Simulation summary

Ga2Hf2V (space group P4/mbm) by DFT-r2SCAN → magnitude of e²qQ/h at the V site 3.49 MHz, highest NQR transition frequency for V 0.748 MHz, V_zz at the Ga nucleus -2.14 ×10²¹ V/m², asymmetry parameter of the electric field gradient at Ga 0.79, magnitude of e²qQ/h at the Ga site 8.85 MHz, highest NQR transition frequency for Ga 4.86 MHz
Al3Ba2Pd2 (space group C2/m) by DFT-r2SCAN → magnitude of e²qQ/h at the Pd site 139 MHz, highest NQR transition frequency for Pd 39.6 MHz
LaPd10Sr (space group Pmmm) by DFT-r2SCAN → magnitude of e²qQ/h at the La site 49.4 MHz, highest NQR transition frequency for La 10.6 MHz
Sr(OH)I·4H2O (space group P-1) by r2SCAN+rVV10 → magnitude of e²qQ/h at the I site 108 MHz, highest NQR transition frequency for I 28.9 MHz
BaIn2Se2S2 (space group Cccm) by r2SCAN+rVV10 → magnitude of e²qQ/h at the S site 16.0 MHz, highest NQR transition frequency for S 8.37 MHz
Cu2ScZn9 (space group I41/amd) by DFT-r2SCAN → magnitude of e²qQ/h at the Cu site 9.95 MHz, highest NQR transition frequency for Cu 5.20 MHz
C10H9NO3S (space group P-1) by r2SCAN+rVV10 → magnitude of e²qQ/h at the S site 9.42 MHz, highest NQR transition frequency for S 4.75 MHz
CaLaAg2 (space group P4/mmm) by DFT-r2SCAN → magnitude of e²qQ/h at the La site 26.2 MHz, highest NQR transition frequency for La 5.61 MHz, V_zz at the Ag nucleus -0.93 ×10²¹ V/m², asymmetry parameter of the electric field gradient at Ag 0.00
VS2 (space group P-6m2) by r2SCAN+rVV10 → magnitude of e²qQ/h at the S site 9.02 MHz, highest NQR transition frequency for S 4.51 MHz
AgGaO4Zn2 (space group I-42m) by DFT-r2SCAN → magnitude of e²qQ/h at the O site 2.84 MHz, highest NQR transition frequency for O 0.838 MHz
La2S5Zr (space group Pnma) by DFT-r2SCAN → magnitude of e²qQ/h at the Zr site 24.1 MHz, highest NQR transition frequency for Zr 6.65 MHz
HfPt6Cu (space group P4/mmm) by DFT-r2SCAN → magnitude of e²qQ/h at the Cu site 6.99 MHz, highest NQR transition frequency for Cu 3.49 MHz
AlBaPd2 (space group Pmmn) by DFT-r2SCAN → magnitude of e²qQ/h at the Pd site 161 MHz, highest NQR transition frequency for Pd 46.6 MHz, V_zz at the Al nucleus 2.51 ×10²¹ V/m², asymmetry parameter of the electric field gradient at Al 0.15, magnitude of e²qQ/h at the Al site 8.90 MHz, highest NQR transition frequency for Al 2.66 MHz
ClCs2F5Re (space group I4mm) by DFT-r2SCAN → magnitude of e²qQ/h at the Re site 214 MHz, highest NQR transition frequency for Re 64.2 MHz, V_zz at the Cl nucleus 12.6 ×10²¹ V/m², asymmetry parameter of the electric field gradient at Cl 0.00, magnitude of e²qQ/h at the Cl site 25.0 MHz, highest NQR transition frequency for Cl 12.5 MHz
NaLi2CoF6 (space group P1) by r2SCAN+U → magnitude of e²qQ/h at the Co site 215 MHz, highest NQR transition frequency for Co 46.2 MHz
alpha-lithium gallate (space group R-3m) by DFT-r2SCAN → magnitude of e²qQ/h at the Ga site 6.61 MHz, highest NQR transition frequency for Ga 3.31 MHz, V_zz at the O nucleus -2.15 ×10²¹ V/m², asymmetry parameter of the electric field gradient at O 0.00, magnitude of e²qQ/h at the O site 1.33 MHz, highest NQR transition frequency for O 0.400 MHz; vs lab value: LiGaO2 (Pna21): quadrupole coupling 6.17 MHz (for Ga, for ⁶⁹Ga, by solid-state NMR, on a powder)
C6H10Cl2CuN14 (space group P21/c) by r2SCAN+rVV10 → magnitude of e²qQ/h at the Cl site 25.7 MHz, highest NQR transition frequency for Cl 12.9 MHz
MoNiP (space group P-62m) by DFT-r2SCAN → magnitude of e²qQ/h at the Ni site 2.48 MHz, highest NQR transition frequency for Ni 1.34 MHz
C2GaMgTi4 (space group P-6m2) by DFT-r2SCAN → magnitude of e²qQ/h at the Ga site 66.2 MHz, highest NQR transition frequency for Ga 33.1 MHz, V_zz at the C nucleus 0.25 ×10²¹ V/m², asymmetry parameter of the electric field gradient at C 0.00
CsRbCu2F8 (space group I-4) by DFT-r2SCAN → magnitude of e²qQ/h at the Rb site 2.27 MHz, highest NQR transition frequency for Rb 1.13 MHz
Ca2Cu3Zn4 (space group Fmmm) by DFT-r2SCAN → magnitude of e²qQ/h at the Zn site 8.23 MHz, highest NQR transition frequency for Zn 2.21 MHz
VCoNi2 (space group P4/mmm) by DFT-r2SCAN → magnitude of e²qQ/h at the Co site 15.2 MHz, highest NQR transition frequency for Co 3.26 MHz, V_zz at the Ni nucleus -2.57 ×10²¹ V/m², asymmetry parameter of the electric field gradient at Ni 0.40, magnitude of e²qQ/h at the Ni site 10.1 MHz, highest NQR transition frequency for Ni 5.17 MHz
CrMgO7P2 (space group C2) by r2SCAN+U → magnitude of e²qQ/h at the Cr site 18.7 MHz, highest NQR transition frequency for Cr 9.37 MHz, V_zz at the P nucleus 6.13 ×10²¹ V/m², asymmetry parameter of the electric field gradient at P 0.18
MnTa2(P2O7)3 (space group P21/c) by r2SCAN+U → magnitude of e²qQ/h at the Ta site 362 MHz, highest NQR transition frequency for Ta 71.4 MHz